trigonal Cu3LaSe3 (P-31m) was studied in an optimally tuned hybrid (PBE-based), where its optimally tuned αSR equals 24.7 % and its Wannier spread Ω of the orbital used for tuning equals 2.90 Å².

Within r2SCAN, anatase TiO2 (I41/amd) is found to have a density ρ of 3.88 g cm⁻³, an energy relative to the most stable decomposition products of -151 meV atom⁻¹ and a cohesive energy (E_coh) of 6.78 eV/atom. Experimentally, it has a density of 3.9 g/cm³ (anatase, specific gravity) and a cohesive energy of 6.5625 eV per atom (anatase, 0 K).

monoclinic SnBe7Cd24O32 (Cm) was studied in HSE06, where its cell volume per atom equals 13.5 Å^3/atom.

triclinic Mo6Fe6LaSr11O36 (P1) was studied in r2SCAN+U, where its theoretical energy gap equals 0.49 eV.

The neutral Zn vacancy (VZn) in rhombohedral Zn15Ag2Sc2 (R-3m) was studied in r2SCAN, where its total magnetic moment change ΔM upon vacancy formation equals 0.00 Bohr magnetons.

GeSiTe3 (P21/c) was studied in r2SCAN+rVV10, where its bulk modulus B0 equals 17 GPa.

Within revTPSS, hexagonal Rh7B3 (P6_3mc) is found to have a cell volume per atom of 11.4 Å^3/atom.

orthorhombic ZnZr3N (Cmcm) was studied in r2SCAN, where its crystal elongation from the Wulff construction equals 1, its flatness of the crystal's equilibrium form equals 1.14, its percentage of total facet area from the dominant form in the equilibrium morphology equals 26 %, its weighted surface energy γ̄ (Wulff shape) equals 1.916 J/m^2, its formation energy at a particle size of 5 nm equals -0.753 eV/atom and its sphericity of the Wulff shape equals 0.95.

Within r2SCAN, tetragonal WNa6N4 (P4_2/nmc) is found to have a density ρ of 3.97 g cm⁻³, an energy relative to the most stable decomposition products of 19 meV atom⁻¹ and a cohesive energy (E_coh) of 3.49 eV/atom.

Within PBEsol, a dilute solid solution of phosphorus in cubic Mo24Si7P (Im-3) is found to have a dopant heat of solution ΔH_sol of -1.02 eV, a dopant ΔH_sol at saturation of 0.66 eV, an impurity relaxation volume Ω_rel of -1.4 Å^3 and a binding energy of the impurity-vacancy pair of 0.32 eV.

tetragonal PdZr2 (I4/mcm) was studied in r2SCAN+rVV10, where its cell volume per atom equals 19.9 Å^3/atom. As measured, PdZr2 (I4/mmm) has a volume of 19.87 Å³/atom (diffraction).

Within HSE06, rhombohedral TiPt11S24 (R-3) is found to have a theoretical energy gap of 1.02 eV.